Simulation summary

Formula & Symmetry & Case & Functional & Remark & Result & experimental value \\
\hline
zinc tin arsenide (ZnSnAs$_2$) & P$\bar{4}$m2, no. 115 & - & GGA-PBEsol & - & volume 25.0 Å3/atom & ZnSnAs2 (I-42d): volume = 25.04 Å³/atom (diffraction) \\
Ti$_6$ZnGa intermetallic & Pm$\bar{3}$, no. 200 & - & SCAN & - & heat of formation -0.28 eV/atom & - \\
K$_2$TaNbO$_6$ (potassium tantalum niobium oxide) & Imm2, no. 44 & - & r²SCAN & doubtful: the cell and its end members may not have kept one structure & mixing energy relative to KNbO$_3$ and KTaO$_3$ in the Amm2 structure 2.833 meV per atom & - \\
mercurous fluoride (HgF) & I4/mmm, no. 139 & at 8 gigapascals & HSE06+D3 & without LO-TO splitting & highest Γ-point phonon frequency 339 cm⁻¹ & - \\
Na$_2$PbSe$_2$ (sodium lead selenide) & P$\bar{3}$m1, no. 164 & - & r2SCAN+D3(BJ) & - & computed band gap E$_g$ 1.73 eV & - \\
silver aluminate (AgAlO$_2$) & I$\bar{4}$2d, no. 122 & - & HSE & without LO-TO splitting & highest Γ-point phonon frequency 817 cm⁻¹ & AgAlO2 (3-layer polytype, R-3m): highest zone-centre phonon = 711 cm⁻¹ (powder, Raman) \\
TaNbWMn intermetallic & Imm2, no. 44 & - & r²SCAN & - & volume 15.6 Å3/atom & - \\
rhombohedral BTO & R3m, no. 160 & +2.25% strain along [11$\bar{2}$0], no Poisson relaxation & HSE & - & computed band gap E$_g$ 4.00 eV & unstrained BaTiO3 (P4mm): band gap = 3.55 eV (polycrystal, optical band gap) \\